Within r2SCAN+U, NaZr2VF11 (C2/m, No. 12) is found to have a net magnetic moment of 0.00 μB per atom.

Within r2SCAN meta-GGA, K4BiPu3O12 (I4/mmm, No. 139) is found to have a net magnetic moment of 0.25 μB per atom.

Within r2SCAN meta-GGA, MnNi4Rh (C2/m, No. 12) is found to have a net magnetic moment of 1.22 μB per atom.

RbCoMoCl6 (C2, No. 5) was studied in r2SCAN+U+rVV10, where its net magnetic moment equals 0.00 μB per atom.

WCoNi (Imm2, No. 44) was studied in r2SCAN meta-GGA, where its net magnetic moment equals 0.00 μB per atom.

Within r2SCAN meta-GGA, half-Heusler MnPdSb (F-43m) is found to have a net magnetic moment of 1.40 μB per atom. Experimentally, it has a net moment of 1.32 μB/atom.

V3W (Fm-3m, No. 225) was studied in r2SCAN meta-GGA, where its net magnetic moment equals 0.00 μB per atom.

Within r2SCAN meta-GGA, Nb5Mn3 (P4/mmm, No. 123) is found to have a net magnetic moment of 0.00 μB per atom.